Computed values

brucite (MgH2O2) by LDA -> mean atomic volume 7 Å^3/atom; vs measured: volume 8.15 Å³/atom (diffraction)
SnGe2O6 (space group C222) by HSE06@PBE -> computed band gap 4.6 eV
GaCu2Co (space group P4mm), lattice fixed to that of CoCu2Al by PBEsol -> magnetization M 0.1 μB per atom
AuCeSb2 (space group P4/nmm) by SCAN (remark: doubtful) -> density of states within about 0.2 eV of the Fermi energy 1.147 states/eV per atom, spin polarization near E_F 75.50 %
VNbO4 (space group Cmmm) by PBEsol -> ΔH_f -2.5 eV atom⁻¹
Pd5Pt3Si8 (space group Cm) by LDA (remark: doubtful: it includes the strain energy of another functional's geometry) -> ΔH_f -0.7 eV atom⁻¹
β-gallium mononitride, +1% (001) biaxial strain by PBEsol (remark: without LO-TO splitting) -> highest-frequency Γ mode without LO–TO splitting 531 cm-1; vs measured: unstrained GaN (F-43m): highest zone-centre phonon 552 cm⁻¹
rock-salt ZrC (space group Fm-3m) by PBE -> ΔH_f -0.9 eV atom⁻¹; vs measured: formation enthalpy -48.5 kcal/mol, or -1.05 eV/atom (298 K)
PbCuCaO4 (space group I4mm) by SevenNet-l3i5 (machine-learned potential) -> frequency of the lowest Γ-point optical mode (negative values denote imaginary frequencies) -83.86 cm-1
Bi3TiHfCu (space group Pmm2) by r²SCAN -> density of states within about 0.2 eV of the Fermi energy 0.655 states/eV per atom
4H-SiC (space group P63mc), +2.4% biaxial strain in the (0001) plane by PBE -> unit cell dimension a 3.168 Å, lattice constant c 10.09 Å, density 3.038 g/cm³, mean nearest-neighbour (NN) spacing 1.906 Å, smallest first-neighbour distance of silicon 1.903 Å, maximum distance from Si to its first-shell neighbors 1.931 Å; vs measured: unstrained SiC (4-layer polytype, P63mc): density 3.21 g/cm³ (ceramic, sintered, mixed 4H/6H, powder with 0.6 wt% O); unstrained SiC (4H, P63mc): a = 3.07 Å (300 K)
boron antimonide, two-dimensional structure by PBEsol -> electron affinity 4.2 eV
monostrontium ruthenate (space group Imma), -1.5% (001) biaxial strain by PBEsol -> unit cell dimension a 5.404 Å, lattice parameter b 7.660 Å, lattice constant c 5.663 Å, density 6.706 g/cm³, mean nearest-neighbour (NN) spacing 2.063 Å, smallest first-neighbour distance of strontium 2.444 Å; vs measured: unstrained SrRuO3 (orthorhombic perovskite, Pnma): density 6518 kg/m³
Ru2NbTi (space group Fm-3m) by optB88-vdW -> Fermi-surface average of v_F 3.172 10⁵ m/s
ZnCd2Se3 (space group I-4m2) by PBE+D3(BJ) -> mean atomic volume 27 Å^3/atom
Ba3Zr2SnO9 (space group P4/mmm) by PBE -> ΔH_f -2.9 eV atom⁻¹